First-principles data

Calculations on a two-dimensional structure of rhombohedral BiSbTe<sub>3</sub> (R3m) (N = 2 layers) with RPBE+D3 (remark: doubtful) yield an E<sub>vac</sub> − E<sub>CBM</sub> of 3.98 eV.

Calculations on neutral Sn<sub>Si</sub> in orthorhombic SnGe<sub>3</sub>Si<sub>2</sub>N<sub>8</sub> (Imm2) (28-atom supercell, elemental reference states) with DFT (PBEsol) yield a formation enthalpy of 3.84 eV.

Calculations on P substituting for Si (3-fold site) in Si2CGe (P3m1) (1 in 18) with DFT (PBEsol) yield an energy of substitution of 1.01 eV.

Calculations on tetragonal PdCoFe<sub>2</sub> (P4/mmm) with SevenNet-l3i5 (machine-learned potential) (remark: doubtful: it relaxed to a cell whose proportions differ from the given one's by over 8%) yield a stiffness matrix element C44 of 97.98 GPa.

Calculations on trigonal TaSiC<sub>2</sub> (P3m1) with DFT (PBEsol) yield a bulk elastic modulus of 208 GPa.

Calculations on the (010) surface of Ge2BiSbTe5 (Cm) (12.3 Å film) with DFT (PBE) yield an E<sub>vac</sub> − E<sub>CBM</sub> of 4.00 eV.

Calculations on lanarkite (Pb<sub>2</sub>SO<sub>5</sub>) with DFT (r2SCAN) yield an a-axis length of 13.78 Å, a b-axis lattice constant of 5.700 Å, a lattice parameter c of 7.071 Å and a β (conventional cell) of 115.4 °. In experiments on it, a = 13.746, b = 5.696, c = 7.066 Å (on the paper's own axes).

Calculations on InGaSe2 (P63mc) with DFT (LDA) (remark: doubtful: it includes the strain energy of another functional's geometry) yield an enthalpy of formation of -0.50 eV per atom.

With DFT (PBE), we obtain for monoclinic Sn<sub>4</sub>GeS<sub>3</sub>Te<sub>2</sub> (Cm) a calculated HOMO-LUMO gap of 0.047 eV.

With DFT (PBE), we obtain for monoclinic Cd<sub>3</sub>Mg<sub>3</sub>Se<sub>4</sub>S<sub>2</sub> (Cm) an avg. distance from S to its 4 NNs of 2.524 Å and an avg. distance from Se to its 4 NNs of 2.639 Å.

Calculations on As<sub>Ge</sub> in cubic Si<sub>4</sub>GeC<sub>3</sub> (P-43m) (1 in every 4 substituted) with DFT (PBEsol) (remark: doubtful: it includes the strain energy of another functional's geometry) yield an energy of substitution of -1.50 eV.

With PBE+D3, we obtain for a two-dimensional structure of monoclinic BiSb<sub>3</sub>Se<sub>3</sub>Te<sub>3</sub> (Pm) (N = 2 layers) (remark: doubtful: it includes the strain energy of another functional's geometry) a cleavage energy E<sub>cl</sub> of 0.42 J/m2.

With PBE+D3, we obtain for a (100)-cut slab of Ga<sub>2</sub>InP<sub>2</sub>As (slab thickness of about 8 Å, indexed in the ordered cell, As atoms nearest the surface replaced with Sb) an IP of 4.98 eV.

Calculations on Ni2P (P-62m) with DFT (PBEsol) yield an enthalpy of formation of -0.55 eV per atom. As measured, it has a formation enthalpy of -44 kcal/mol, or -0.636 eV/atom (298 K).

With DFT (LDA), we obtain for Cl substituting for O (next to 2 Zn) in Sn3ZnO4 (Pmm2) (1 in 16) (remark: doubtful) a net spin magnetisation per cell of 0.000 μB and a highest spin moment of any atom of 0.000 μB.

Calculations on neutral Vac<sub>Ni</sub> (next to 8 Ni and 4 Pt) in tetragonal Ni<sub>6</sub>PtFe (P4/mmm) (32-atom supercell, elemental reference states) with DFT (LDA) (remark: doubtful: it includes the strain energy of another functional's geometry) yield a formation enthalpy of 1.95 eV.

Calculations on a neutral Se-on-Te antisite in Zn2SeTe (P-4m2) (32-atom cell, from the pure elements) with PET-OMat-S (machine-learned potential) yield a formation enthalpy of -0.48 eV.

With TPSS, we obtain for the (100) surface of GeSiO4 (Cmmm) (9.2 Å film) (remark: doubtful: it includes the strain energy of another functional's geometry) an E<sub>surf</sub> of 1.28 J/m2.

With DFT (PBEsol), we obtain for monoclinic NiPdGeSi (Pm) an a-axis length of 5.471 Å, a b-axis lattice constant of 3.393 Å and a lattice parameter c of 5.953 Å.

Calculations on the (11-20) surface plane of rhombohedral ZnMgO<sub>2</sub> (R-3m) (d<sub>slab</sub> = 4.5 Å) with HSE06@PBE yield an IP of 5.67 eV.

Calculations on monoclinic Zn<sub>5</sub>Mg<sub>3</sub>Te<sub>8</sub> (Cm) with DFT (PBE) yield a cell volume per atom of 31.4 Å³/atom.

With DFT (PBEsol), we obtain for Br<sub>Te</sub> in rock-salt lanthanum monotelluride (Fm-3m) (1 in every 16 substituted) an energy of substitution of 0.37 eV.

With PBEsol+D3(BJ), we obtain for Sb substituting for Se (site 1 of 3) in Zn6S2Se3Te (P3m1) (1 in 9) (remark: doubtful) a calculated largest energy gap near the Fermi level of 0.423 eV.

Calculations on the (110) surface of HfTiN2 (P4/mmm) (8.8 Å film) with DFT (LDA) yield a work function of 2.76 eV.

Calculations on a neutral Sc vacancy in In2ScGaO6 (R3) (40-atom cell) with DFT (PBEsol) yield a net spin magnetisation per cell of 3 μB and a highest spin moment of any atom of 0.394 μB.

With vdW-DF-cx, we obtain for orthorhombic SnGe<sub>2</sub>N<sub>4</sub> (Imma) (remark: doubtful: it includes the strain energy of another functional's geometry) an enthalpy of formation of -0.05 eV per atom.

With rev-vdW-DF2, we obtain for a two-dimensional structure of 1T-germanium(II) iodide (1-layer-thick film) an average distance from each atom to its closest neighbor of 3.018 Å, a thickness t measured between outermost atomic centres of 3.531 Å and an a-axis length of 4.239 Å.

With DFT (PBE), we obtain for cubic thallium monochloride (TlCl) (Fm-3m) a calculated E<sub>g</sub> (direct) of 2.548 eV. When TlCl (Pm-3m) is measured, the smallest direct gap is 3.42 eV.

Calculations on Cl<sub>S</sub> in a sheet of tantalum disulphide (TaS<sub>2</sub>) (1 in every 24 substituted) with DFT (r2SCAN) yield a work function of 5.28 eV.

With DFT (PBEsol), we obtain for C<sub>N</sub> (site 6 of 8) in monoclinic GeSi<sub>5</sub>N<sub>8</sub> (Pm) (1 in every 24 substituted) a calculated largest energy gap near the Fermi level of 2.791 eV and a calculated HOMO-LUMO gap of 0.502 eV.

Calculations on monoclinic GaAl<sub>5</sub>P<sub>3</sub>As<sub>3</sub> (Cm) with PBEsol+D3 yield a directionally averaged hole effective mass (harmonic mean) of 0.270 m_0.

With DFT (PBE), we obtain for neutral Vac<sub>S</sub> in zirconium sulfocarbide MAX phase (P6<sub>3</sub>/mmc) (32-atom supercell, elemental reference states) a formation enthalpy of 3.99 eV.